Computed values

Ga$_6$As$_2$PSb$_3$ (P31m) was studied in GGA-PBE, where its density of electronic states g(E) within roughly 0.4 eV on either side of the Fermi level equals 0.061 states/eV per atom.
Within PET-OMat-S+D3(BJ) (machine-learned potential), SiO$_2$ (I$\bar{4}$m2) ((100) in-plane biaxial strain of +1.5%) is found to have a strain energy per atom of 3.515 meV/atom and a mean in-plane stress σ$_∥$ (positive = tensile) of 1.762 GPa.
MoSeO$_4$ (P2/m) was studied in DFT-LDA, where its density of electronic states g(E) within roughly 0.4 eV on either side of the Fermi level equals 0.454 states/eV per atom and its maximum site-projected spin moment equals 0.916 μB.
Within HSE, TiZrBa$_2$O$_6$ (P4mm) is found to have a computed bandgap energy of 3.21 eV. Experimentally, TiZrBa2O6 (alloy, Pm-3m) has a band gap of 3.3 eV (diffuse reflectance).
Within r²SCAN, AlCa$_3$N$_3$ (P4/mmm) is found to have a density of electronic states g(E) within roughly 0.2 eV on either side of the Fermi level of 0.307 states/eV per atom.
NbTiO$_4$ (I4$_1$/a) was studied in LAK (remark: doubtful: it includes the strain energy of another functional's geometry), where its formation energy equals -2.93 eV/atom.
Pb$_2$Cr$_3$Mo$_3$ (R32) was studied in PET-OMat-S (machine-learned potential), where its elastic stiffness constant C$_{44}$ equals 51.38 GPa, its Poisson's ratio (Hill) equals 0.347, its longitudinal acoustic velocity (polycrystalline average) equals 3.950 km/s, its v$_t$ (polycrystal) equals 1.910 km/s and its elastic-constant Debye temperature T$_D$ equals 251.8 K.
Within HSE06@PBE, GeCP$_2$H$_5$I$_3$ (Amm2) (same cell size and shape as SnCP$_2$H$_5$I$_3$) is found to have a computed bandgap energy of 1.59 eV.
In$_2$YLaO$_6$ (P3m1) was studied in LAK, where its formation energy equals -2.78 eV/atom.
RhGdB$_2$ (Pnma) was studied in PBE+U, where its maximum site-projected spin moment equals 6.890 μB.
Within PET-OMAD-S (machine-learned potential), ordered Ga$_{0.75}$In$_{0.25}$N (P$\bar{4}$3m) is found to have a formation energy of -0.42 eV/atom.
rutile HfO$_2$ was studied in PW91, where its computed bandgap energy equals 3.88 eV. In experiments on HfO2 (phase not stated), the band gap is 5.93 eV.
Within GGA-PBEsol, MnCrO$_4$ (Cmmm) (uniaxial [100] strain of -1.5%) is found to have a distance from oxygen to the furthest atom in its first coordination sphere of 1.891 angstrom and an average lateral strain of 0.254 %.
ordered Sn$_{0.5}$Ge$_{0.5}$C$_7$ (P$\bar{4}$m2) ((001) in-plane biaxial strain of -1%) was studied in DFT-LDA, where its cell volume per atom equals 7.2 Å³/atom.
Within PBE+D3(BJ), Mo$_4$SSe$_4$Te$_3$ (P3m1) (+3% equibiaxial strain in (0001), other strain components zero) (remark: without LO-TO splitting) is found to have a highest Γ-point phonon frequency of 383 1/cm.
Li2Mn3GaO8 (R-3m) (at 16 GPa) was studied in r²SCAN, where its (V − V$_0$)/V$_0$ equals -8.288 %.